Compound	Space group	Functional	Remark	Theoretical bandgap energy [eV]	lab value
Gd3B2N4	Immm	hybrid DFT (HSE06)	-	0.0	-
BaSr2MgSi2O8	P-3m1	GW (G0W0 from r2SCAN)	-	7.8	-
C10H26Cl2N6NiO8	P-1	r2SCAN+rVV10	-	3.2	-
yttrium dialuminide	Fd-3m	DFT (r2SCAN)	-	0.0	band gap 0 eV (a metal, no gap)
cubic perovskite cesium manganese chloride	-	r2SCAN+U+rVV10	-	4.6	-
Ag6TaNbTe8	P-4m2	hybrid DFT (HSE06)	-	1.7	-
PbBi6S10	R-3m	hybrid DFT (HSE06)	-	1.2	-
Li3SmTb2S6	C2/m	hybrid DFT (HSE06)	4f levels left out	2.8	-
Cs2SrSnCl6	Fm-3m	hybrid DFT (HSE06)	-	4.4	-
CsLuMnO3	Cmcm	hybrid DFT (HSE06)	-	3.0	-
Ta2MoTe6	C2/m	hybrid DFT (HSE06)	-	0.0	-
lutetium carbodiimide	R32	hybrid DFT (HSE06)	-	4.9	-
La3Ga5HfO14	P321	DFT (r2SCAN)	-	4.5	-
LaHoS3	P21/m	hybrid DFT (HSE06)	4f levels left out	1.5	-
Sr2HoOsO6	C2/m	hybrid DFT (HSE06)	4f levels left out	2.1	-
KUO3	Pm-3m	hybrid DFT (HSE06)	-	3.8	-
PdTi3Te6	R-3	hybrid DFT (HSE06)	-	0.0	-
Ra3Mn2IrO9	R-3m	r2SCAN+U	-	0.0	-
(SCl3)(AsF6)	P212121	hybrid DFT (HSE06)	-	5.2	-
Na2Cu2PuTe4	C2/m	hybrid DFT (HSE06)	-	0.0	-
Ir2Zn2B	P4/mbm	DFT (r2SCAN)	-	0.0	-
LiCdInBr4	P21/m	r2SCAN+rVV10	-	2.9	-
MgFe4(PO4)4	P-1	hybrid DFT (HSE06)	-	1.8	-
La5TaN6	C2/m	DFT (r2SCAN)	-	0.0	-